Calculated properties

## Ag3CrO4Cl (P4/nmm)
LDA results
remark: doubtful
static permittivity: 12

## Cs₂TiF₆ (cesium hexafluorotitanate(IV)) (#164)
PBEsol results
static permittivity: 8

## ZnSnO₃ (zinc tin trioxide) (#12)
PBEsol results
remark: doubtful
static permittivity: 14

## fluorite-type MgF2 (Fm-3m)
PBEsol results
static permittivity: 10
expt.: MgF2 (P42/mnm): static permittivity = 5.29 (at 300 K, by the two-fluid substitution method, on a polycrystal)

## GeMg₂O₆Si (#8)
PBEsol results
static permittivity: 8

## GeO₈Si₃ (#5)
PBE results
static permittivity: 4

## Br₄Cd₃F₂ (#139)
r2SCAN results
static permittivity: 13

## HfN₄Si₂ (#9)
PBE results
static permittivity: 16

## wurtzite cadmium monosulfide (#186)
PBE results
remark: doubtful
static permittivity: 10
expt.: static permittivity = 8.9 (300 K)

## GeHfO₈TiZr (#82)
PBEsol results
static permittivity: 24

## K₂PdBr₄ (dipotassium tetrabromopalladate) (#123)
PBEsol results
remark: doubtful
static permittivity: 6

## GeHfN₂O (#9)
PBE results
static permittivity: 7